| Formula | Space group | System | Theory | Remark | Result | measured |
|---|---|---|---|---|---|---|
| Cd₃HgS₂Se₂ | No. 160 | - | r2SCAN | - | wavenumber of the lowest-lying optical phonon at the Brillouin zone centre (negative if imaginary) 20.86 cm-1 | - |
| HfRh₂Ga | No. 139 | - | PBEsol | - | bulk resistivity at room temperature 13.9 μΩ cm | - |
| AuIrSe₂ | No. 166 | - | HSE06 | - | crystallographic density D_x 10.21 g cm⁻³; mean nearest-neighbour distance 2.439 Å; cell length a 3.761 Å; c lattice constant 21.79 Å; average distance from the Se site to its 4 nearest neighbors 2.470 Å | - |
| Sr2BiNbO6 | R-3 | - | PBEsol | - | cell volume per atom 14.6 Å³/atom | - |
| CsAuTe₃ | No. 15 | - | r2SCAN | - | E_f -0.53 eV atom⁻¹ | - |
| Nb2TiMo | C2/m | - | HSE06 | - | density of states within about 0.2 eV of the Fermi energy 0.912 states/eV per atom; ⟨v_F⟩ 5.419 10⁵ m/s | - |
| HgZn₄SSe₄ | No. 160 | -1% (10-10) biaxial strain | MACE-MPA-0 (machine-learned potential) | without LO-TO splitting | maximum zone-center phonon frequency (no LO-TO splitting) 302 cm-1 | - |
| MgZr₃ | No. 194 | - | PET-OMAD-S (machine-learned potential) | - | cell volume per atom 21.7 Å³/atom | - |
| KRbNa₂S₂ | No. 99 | - | LDA | - | calculated E_g^dir 2.494 eV | - |
| SiGe | No. 156 | - | MS-B86bl | - | cell volume per atom 21.4 Å³/atom | - |
| CaScCu₂Si₂ | No. 164 | - | r²SCAN+SOC | - | E_f -0.58 eV atom⁻¹ | - |
| GeVTe3 | R-3 | - | rVV10 | - | density of states within about 0.2 eV of the Fermi energy 0.768 states/eV per atom; spin polarization near E_F 91.97 %; maximum site-projected spin moment 2.029 μ_B | - |
| B₅N₃PAs | No. 44 | - | TASK | - | electron effective mass m* 0.32 m₀ | - |
| Ru₂Rh₄In₅Ga | No. 107 | +2% axial strain in the [110] direction | PET-MAD-S 1.6 (machine-learned potential) | - | strain-induced change in total energy 2.653 meV per atom; longitudinal stress in uniaxial tension (+) or compression (−) 2.586 GPa | - |
| MgBi₄O₈ | No. 2 | - | HSE06 | - | calculated energy gap 1.99 eV | - |
| MgFeO₂ | No. 123 | - | MACE-MPA-0 (machine-learned potential) | - | wavenumber of the lowest-lying optical phonon at the Brillouin zone centre (negative if imaginary) 136.6 cm-1 | - |
| SrCaCdGa | No. 216 | - | HSE06 | - | E_f -0.34 eV atom⁻¹ | - |
| Ba2Sb2O7 | Imma | - | PBEsol | - | cell volume per atom 14.8 Å³/atom | - |
| Ag₂CdSiSeTe₃ | No. 8 | - | PBEsol | - | calculated energy gap 0.25 eV | - |
| La₂Si₃ | No. 44 | - | r2SCAN | doubtful | direction-averaged resistivity scaling figure of merit (ρ_0λ) 53.85 10⁻¹⁶ Ω m² | - |
| Ga₃AlO₆ | No. 148 | - | r²SCAN+D3(BJ)-ATM | - | maximum zone-centre phonon frequency ω_max of the modelled cell 775.0 cm-1 | - |
| Be₂Sn₂PAs₃ | No. 5 | +3% (001) biaxial strain | HSE06 | - | longest Be–X distance (X = first-shell neighbor) 2.332 Å; lattice strain Δd/d_0 of the (001) planes -1.813 % | - |
| epsilon-In₂S₃ | - | at a pressure of 4 GPa | HSE06 | - | calculated E_g^dir 2.073 eV | In2S3 (β, I41/amd) at ambient pressure: smallest direct gap 2.03 eV (300 K, optical) |
| NaSrAlF6 | P312 | - | LDA | - | cell volume per atom 13.3 Å³/atom | NaSrAlF6 (Pna21): volume 12.72 Å³/atom (diffraction) |